evGW0 predicts that AlAsSeZn (#160) has a calculated energy band gap of 2.88 eV. r2SCAN gives AuGeTe (#31) (wavelength: 633, thickness: 10) a lowest of the three principal plasma energies of 2.04 eV, a ratio of the two largest principal plasma energies (smaller/larger) of 0.76, a transparency bandwidth above the lowest plasmon energy of 0.00 eV, a reflectance R at λ = 633 nm of 52 %, a Q_LSP (−ε′/ε″) at 633 nm of 0.00 and a CIE L* of 78. r2SCAN predicts that a (11-22)-oriented surface of BaGaZn (#187) has a WF of 2.84 eV. HSE06 gives GeKS4Y (#4) a net spin moment of 0.00 μ_B/atom. r2SCAN predicts that monoclinic gallium sesquisulfide (#9) has a lattice contribution to the thermal conductivity at 300 K, maximized over direction (Boltzmann equation, r2SCAN functional) of 10.74 W m-1 K-1. r2SCAN predicts that GdNiAl (P-62m) has a formation energy per atom of -0.55 eV/atom. HSE06 predicts that Ca2HgS4Zn (#82) has a calculated energy band gap of 3.13 eV. r2SCAN predicts that a (100)-oriented surface of indium sulfoiodide (#88) has an ionization potential of 6.73 eV. r2SCAN predicts that Ba2INi2 (#187) has a crystallographic density Dx of 5.67 g/cm3, an energy relative to competing phases of 1 meV/atom, an E_coh per atom of 3.56 eV/atom and an electronic DOS g(EF) of 0.26 per eV per atom. PBE0 gives Mg2N3Ta (#36) a calculated direct band gap of 5.14 eV, a calculated fundamental gap including spin–orbit effects of 4.94 eV, a crystallographic density Dx of 5.71 g/cm3 and an energy relative to competing phases of 59 meV/atom. phonons at Γ and the response to a field (r²SCAN+rVV10) predicts that CdMg2Se4Zn (#121) has a relative permittivity εr (static, AMSET input) of 8.0 and an effective polar optical phonon energy of 32 meV. Boltzmann equation in r²SCAN gives Sr2InTaO6 (P21/c) a ratio of coherence conductivity κc to total lattice thermal conductivity κL at 300 K (BTE with the r2SCAN functional) of 12.55 %, a ratio of κL in the most conductive direction to that in the least conductive at 300 K (Boltzmann transport, r²SCAN) of 1.07, a minimum over directions of the r2SCAN lattice thermal conductivity (LTC) at 300 K of 3.97 W m-1 K-1, an average frequency-normalised phonon linewidth at 300 K (Boltzmann transport, r2SCAN) of 2.80 % and a r2SCAN BTE lattice thermal conductivity at 300 K, averaged over x, y and z of 4.09 W m-1 K-1. r2SCAN gives CuPd2V (#139) a largest site-resolved magnetic moment of 1.76 Bohr magnetons, a magnetization of 0.00 T, an absolute DOS spin polarization at EF of 0.00 % and a ferromagnetic stabilization energy relative to the lowest competing magnetic order of -113 meV per magnetic atom. r2SCAN gives BeC2Mo4 (#63) a compression modulus of 268 GPa. r²SCAN+rVV10 gives InSe2Ta (#187) a shear modulus of 25 GPa and an E-modulus of 64 GPa. r2SCAN predicts that a (211)-oriented surface of O4PbPd2 (#88) has an E_surf of 1.18 J/m². an independent-particle absorption spectrum (r²SCAN, shifted to HSE06's gap) predicts that Ag2BaGeS4 (#121) has a calculated energy of the absorption threshold above the fundamental gap of 1.20 eV, a birefringence at 589 nm of 0.205 and an optical constant n at 589 nm of 2.54. r²SCAN with independent particles and HSE06's gap, where absorption reaches 1 per μm predicts that GaO6TaTi (#102) (remark: 0.84 eV above the gap) has a threshold energy hν for an absorption coefficient of 1 per micron of 4.40 eV. r2SCAN predicts that B4Mo3 (#71) has a crystallographic density Dx of 8.18 g/cm3, an energy relative to competing phases of 61 meV/atom, an E_coh per atom of 6.38 eV/atom and an electronic DOS g(EF) of 0.42 per eV per atom. HSE06 predicts that Ca2NbO6Y (#14) has a calculated direct band gap of 5.18 eV, a crystallographic density Dx of 4.57 g/cm3 and an energy relative to competing phases of 11 meV/atom. r²SCAN+U predicts that CuMnNiO4 (#91) has a formation energy per atom of -1.37 eV/atom. r²SCANh gives mullite-type Bi2Ga4O9 a calculated energy band gap of 4.19 eV. Measurements on it find a band gap of 2.75 eV (powder). r2SCAN predicts that trilithium niobate (#217) has a maximum zone-center phonon frequency without the nonanalytic correction of 828 cm^-1, a wavenumber of the most intense Raman band in the 700–1400 cm⁻¹ region of 828 cm^-1, a Raman scattering efficiency of the strongest peak in the 700–1400 cm⁻¹ range of 242.4 10⁻⁹ per cm and steradian, an area of the dominant Raman band in the 700–1400 cm⁻¹ window normalised to the whole-spectrum area of 36 % and a combined scattering efficiency of all Raman peaks from 700 to 1400 cm⁻¹ (longitudinal optical phonons omitted) of 321.8 10⁻⁹ per cm and steradian. HSE06 predicts that Ag2CdGeS4 (#31) (temperature: 300) has a HSE06 lattice thermal conductivity κ_lat in the c direction at 300 K from the phonon Boltzmann equation of 1.22 W m-1 K-1. HSE06 gives InS3Sc (#36) a calculated energy band gap of 2.98 eV. r2SCAN gives LiO4Sc3 (#139) a mean atomic volume of 10.3 Å³ per atom. r2SCAN predicts that GeNb5Se8 (#12) has a transport spin polarization (negative if minority spins dominate) of 0.00 %, a ħω_p (minimum over directions) of 1.02 eV, an ωp (maximum over directions) of 2.33 eV, a ρλ of 48.4 10⁻¹⁶ Ω m², a (ρλ)_min (best transport axis) of 29.4 10⁻¹⁶ Ω m² and a product of bulk resistivity and mean free path along the least favourable axis of 113.0 10⁻¹⁶ Ω m². HSE06 gives gamma-diindium triselenide a calculated direct band gap of 1.95 eV. As measured, it has a band gap of 1.81 eV (γ). HSE06, with r²SCAN's spin-orbit correction predicts that scheelite-type AgTcO4 (I41/a) has a calculated photodiode band gap of 3.40 eV. r2SCAN gives Ba2CaN2Sn2 (#11) a calculated energy band gap of 0.00 eV. r²SCAN+rVV10 gives Ba3Br2Sn (#71) a crystallographic density Dx of 4.71 g/cm3, an energy relative to competing phases of 35 meV/atom, an E_coh per atom of 3.82 eV/atom and an electronic DOS g(EF) of 0.14 per eV per atom. r²SCAN's bands fitted to HSE06's (with spin-orbit coupling) gives chalcopyrite AIS a band gap used in the calculation (HSE06 with spin-orbit coupling) of 1.53 eV.